Computed values

LiMgAs [Pnma] | GGA-PBEsol | average volume per atom 19.6 Å³ per atom
Pb$_2$NbSnO$_6$ [I4mm] | GGA-PBEsol | average volume per atom 14.9 Å³ per atom
monoclinic Cu$_2$SnS$_3$, -1.6% axial strain in the [010] direction | DFT-LDA | average volume per atom 18.8 Å³ per atom [measured: unstrained Cu2SnS3 (Cc): volume = 20.06 Å³/atom (293 K, diffraction)]
MnCdTe$_2$ [R3m] | PET-OMat-S (machine-learned potential) (remark: not the ground state) | average volume per atom 34.1 Å³ per atom